Computed values

IrNiSi2 [Pmm2], +1% biaxial strain parallel to (001) | DFT (PBE) | density of states within about 0.2 eV of the Fermi level: 0.292 states/eV per atom | mean Fermi velocity: 5.348 10⁵ m/s
Al4Cu [Ccce], at a pressure of 5 GPa | DFT (PBE) | density of states within about 0.2 eV of the Fermi level: 0.314 states/eV per atom
WMo [P21/m] | revPBE | density of states within about 0.2 eV of the Fermi level: 0.510 states/eV per atom | mean Fermi velocity: 7.394 10⁵ m/s
CuInO2 [R3m] | DFT (PBEsol) | density of states within about 0.2 eV of the Fermi level: 0.382 states/eV per atom | mean Fermi velocity: 1.916 10⁵ m/s
LaScSi [I4/mmm], on the lattice of LaScGe | DFT-LDA | density of states within about 0.2 eV of the Fermi level: 1.283 states/eV per atom
La2Mn2O3Se2 [I4/mmm], ferromagnetically ordered | DFT (PBE) | density of states within about 0.2 eV of the Fermi level: 0.239 states/eV per atom | spin polarisation near the Fermi level: 37.63 % | largest spin moment on one atom: 3.797 μB; vs experiment: La2Mn2O3Se2 (I4/mmm): ordered moment = 4.15 μB (for Mn, at 6 K, by neutron powder diffraction)
CrMoN2 [Pmm2] | RPBE | density of states within about 0.2 eV of the Fermi level: 0.685 states/eV per atom
LaNi2Ge2 [I4/mmm], +0.5% uniaxial strain along [001] | DFT (PBE) | density of states within about 0.2 eV of the Fermi level: 0.796 states/eV per atom
C2CdSnZr4 [P-6m2] | WC | density of states within about 0.2 eV of the Fermi level: 0.472 states/eV per atom
Fe3Co2Pd5 [C2/m], -0.8% biaxial strain in the (100) plane | DFT (PBE) | density of states within about 0.2 eV of the Fermi level: 0.879 states/eV per atom | spin polarisation near the Fermi level: -67.62 % | largest spin moment on one atom: 2.996 μB | energy relative to the unstrained cell: 1.755 meV/atom | mean in-plane stress, positive in tension: -2.502 GPa
ordered Hf0.5Ti0.5Se2 [P-3m1], ε = +3% along [11-20], all other strain components zero | rev-vdW-DF2 | density of states within about 0.2 eV of the Fermi level: 0.212 states/eV per atom | energy relative to the unstrained cell: 6.661 meV/atom | uniaxial stress, positive in tension: 3.118 GPa
InScNAs [P3m1], on the lattice of InGaNAs | DFT (PBEsol) | density of states within about 0.2 eV of the Fermi level: 0.377 states/eV per atom
PtRu5 [P-3m1] | DFT (PBE) | density of states within about 0.2 eV of the Fermi level: 1.030 states/eV per atom
N5Nb2Ta2Ti [C2/m], +3% biaxial strain parallel to (010) | DFT (PBE) | density of states within about 0.2 eV of the Fermi level: 0.365 states/eV per atom
Ga4Sb3P [P-43m], +0.5% biaxial strain in the (001) plane | optB88-vdW | density of states within about 0.2 eV of the Fermi level: 0.021 states/eV per atom
CGe2Si2Sn [Imm2], ε = +2.4% along [010], all other strain components zero | DFT-LDA | density of states within about 0.2 eV of the Fermi level: 0.023 states/eV per atom | energy relative to the unstrained cell: 6.550 meV/atom | uniaxial stress, positive in tension: 4.679 GPa
CuO, free-standing 2D crystal | DFT-LDA | density of states within about 0.2 eV of the Fermi level: 0.453 states/eV per atom
CuNi [Pmmn], -0.75% biaxial strain parallel to (001) | DFT (PBEsol) | density of states within about 0.2 eV of the Fermi level: 0.974 states/eV per atom | mean Fermi velocity: 2.299 10⁵ m/s | spin polarisation near the Fermi level: -47.04 % | largest spin moment on one atom: 0.316 μB | energy relative to the unstrained cell: 1.427 meV/atom | mean in-plane stress, positive in tension: -2.428 GPa
Nb [Im-3m] | DFT-LDA | density of states within about 0.2 eV of the Fermi level: 1.497 states/eV per atom | mean Fermi velocity: 5.691 10⁵ m/s
CoPt3GeSi3 [Pm], at 8 GPa | LAK | density of states within about 0.2 eV of the Fermi level: 0.257 states/eV per atom
CrHfN2 [P-6m2] | RPBE | density of states within about 0.2 eV of the Fermi level: 0.495 states/eV per atom | mean Fermi velocity: 2.956 10⁵ m/s | spin polarisation near the Fermi level: 33.18 % | largest spin moment on one atom: 2.321 μB
AuCu3-type In3Y [Pm-3m] | WC | density of states within about 0.2 eV of the Fermi level: 0.466 states/eV per atom
GeNbSi5W2 [I4mm] | DFT (PBEsol) | density of states within about 0.2 eV of the Fermi level: 0.214 states/eV per atom
S2Se2SnZr, free-standing 2D crystal, biaxially strained in plane by +1.2% | DFT (PBE) | density of states within about 0.2 eV of the Fermi level: 0.161 states/eV per atom | energy relative to the unstrained cell: 2.533 meV/atom | mean in-plane stress, positive in tension: 0.847 N/m